bismuth oxytelluride (space group I4/mmm, #139) by QSGW -> calculated VBM–CBM gap 0.5 eV
Pb3Ca2O8 (space group C2/m, #12) by r2SCAN meta-GGA -> self-trapped hole level depth 1.47 eV, self-trapped hole (STH) binding energy 0.594 eV
LiC6O5N2H5 (space group P2_1/m, #11) by r2SCAN+D4 -> total magnetic moment per atom 0.0 μB/atom
AgCu2 (space group I4/mmm, #139) by r2SCAN meta-GGA -> calculated VBM–CBM gap 0.0 eV
Na3ScF6 (space group R3) by r2SCAN meta-GGA -> average volume per atom 13 Å³ per atom [observed: Na3ScF6 (P21/c): volume 13.20 Å³/atom (diffraction)]
LuAlO3 (space group Pnma) by G0W0 from r2SCAN -> calculated Eg^G₀W₀ 8.75 eV
Am2MnN3 (space group Immm, #71) by r2SCAN meta-GGA -> bulk modulus K 160 GPa
ScIrAl5 (space group P4/mmm), (102) surface by r2SCAN meta-GGA -> workfunction 4.3 eV